{"formula": "FeGd2LiO6", "sg": "No. 14", "xc": "DFT (PBE)", "calculated least direct gap [eV]": 1.04}
{"formula": "ClHg3NaO3", "sg": "No. 148", "xc": "r2SCAN+rVV10", "net moment [μB per atom]": 0.0}
{"formula": "BaFe2S3", "sg": "No. 38", "xc": "r2SCAN+rVV10", "volume [Å³ per atom]": 22, "measured": "BaFe2S3 (Cmcm): volume = 21.70 Å³/atom (diffraction)"}
{"formula": "BSe3Tl", "sg": "No. 9", "xc": "HSEsol", "volume [Å³ per atom]": 24, "measured": "volume = 24.00 Å³/atom (diffraction)"}
{"formula": "TiNiSi-type CoMnSi", "xc": "DFT (PBE)", "energy of formation [eV per atom]": -0.4}
{"formula": "KCu2Mo2Cl9", "sg": "P1", "xc": "DFT (r2SCAN)", "largest atomic moment [μB]": 1.80, "magnetisation [T]": 0.00, "lead of parallel spins over the best other order [meV per magnetic atom]": -144}
{"formula": "ilmenite-type IrMnO3", "xc": "r2SCAN+U", "volume [Å³ per atom]": 11}
{"formula": "alpha-lithium gallate", "xc": "G0W0@r2SCAN", "calculated excess of the least direct gap over the band gap by G0W0, before the exciton [eV]": 0.22}